DFT results

When monoclinic HI₃ (P2₁/m) (at 3 GPa) is calculated with HSE06+D3, the lattice constant a is 5.521 Å, the lattice constant b is 4.092 Å, the lattice constant c is 11.13 Å, the density is 5.160 g/cm³, the mean distance to the nearest neighbour is 2.143 Å and the shortest distance from I to its first shell of neighbours is 1.624 Å. We ran r²SCAN on In3Al2P2Sb3 (R3m) (-1.2% uniaxial strain along [1-100]) and found that its lattice constant a is 4.312 Å, its lattice constant c is 53.27 Å, its density is 4.757 g/cm³, its mean distance to the nearest neighbour is 2.582 Å, its shortest distance from Al to its first shell of neighbours is 2.361 Å and its longest distance from Al to its first shell of neighbours is 2.663 Å. We ran GGA-PBEsol on orthorhombic Fe₃Al₂B₂ (Cmmm) and found that its lattice constant a is 2.891 Å, its lattice constant b is 16.43 Å, its lattice constant c is 2.828 Å, its density is 6.009 g/cm³ and its mean distance to the nearest neighbour is 2.101 Å. We ran r²SCAN on Ta3W2Mo (Cmmm) (-1% biaxial strain in the (100) plane) and found that its lattice constant a is 4.629 Å, its lattice constant b is 13.53 Å, its lattice constant c is 6.380 Å, its density is 16.73 g/cm³, its mean distance to the nearest neighbour is 2.759 Å and its shortest distance from W to its first shell of neighbours is 2.760 Å. We ran HSE06+D3 on monoclinic C₁₄H₂₄Si₂ (C2/m) (at 2 GPa) and found that its lattice constant a is 13.31 Å, its lattice constant b is 10.09 Å, its lattice constant c is 5.341 Å, its density is 1.206 g/cm³, its mean distance to the nearest neighbour is 1.130 Å and its shortest distance from C to its first shell of neighbours is 1.080 Å. Experimentally, C14H24Si2 (C2/m) has a = 14.083, b = 10.649, c = 5.723 Å (single crystal, 173 K, single-crystal X-ray diffraction, on the paper's own axes). When rhombohedral RbPdF₆ (R3̄m) is calculated with r²SCAN, the lattice constant a is 7.621 Å, the lattice constant c is 7.452 Å, the density is 4.065 g/cm³ and the mean distance to the nearest neighbour is 2.009 Å. When monoclinic La₄As₂SSe₂ (C2/m) (+2% uniaxial strain along [010]) is calculated with r²SCAN, the lattice constant a is 16.27 Å, the lattice constant b is 4.486 Å, the lattice constant c is 7.462 Å, the density is 5.619 g/cm³, the mean distance to the nearest neighbour is 2.966 Å and the shortest distance from S to its first shell of neighbours is 2.864 Å. We ran r²SCAN on tetragonal RuPt₂Ni₂Ga₅ (P4mm) (at 6 GPa) and found that its lattice constant a is 3.011 Å, its lattice constant c is 14.37 Å, its density is 12.20 g/cm³, its mean distance to the nearest neighbour is 2.534 Å, its shortest distance from Ru to its first shell of neighbours is 2.545 Å and its longest distance from Ru to its first shell of neighbours is 3.011 Å. When triclinic C₁₂H₁₁Cl₃CoN₆ (P1̄) is calculated with r2SCAN+D3(BJ) (remark: doubtful: two programs disagree under rVV10), the lattice constant a is 6.678 Å. When C12H11Cl3CoN6 (P-1) is measured, a = 6.717, b = 9.674, c = 12.513 Å (single crystal, 100 K, single-crystal X-ray diffraction, on the paper's own axes). When trigonal YGeTaO₆ (P312) is calculated with r²SCAN, the lattice constant a is 5.104 Å, the lattice constant c is 4.863 Å, the density is 6.637 g/cm³, the mean distance to the nearest neighbour is 1.958 Å, the shortest distance from O to its first shell of neighbours is 1.904 Å and the longest distance from O to its first shell of neighbours is 1.988 Å. We ran r²SCAN on α-Y₂Si₂O₇ (P1̄) (+0.5% uniaxial strain along [001]) and found that its lattice constant a is 6.594 Å, its lattice constant b is 6.633 Å, its lattice constant c is 12.09 Å, its density is 4.361 g/cm³, its mean distance to the nearest neighbour is 1.733 Å and its shortest distance from Y to its first shell of neighbours is 2.189 Å. Measurements on Y2Si2O7 (P-1) find a = 6.586, b = 6.629, c = 12.027 Å (X-ray powder diffraction, on the paper's own axes). Measurements on unstrained Y2Si2O7 (α, P-1) find a density of 4.18 g/cm³ (theoretical (X-ray) density). We ran HSE on triclinic K₂Sb₂SSe₃ (P1) and found that its lattice constant a is 6.559 Å, its lattice constant b is 6.696 Å, its lattice constant c is 7.138 Å, its density is 3.670 g/cm³, its mean distance to the nearest neighbour is 2.714 Å and its shortest distance from Sb to its first shell of neighbours is 2.416 Å.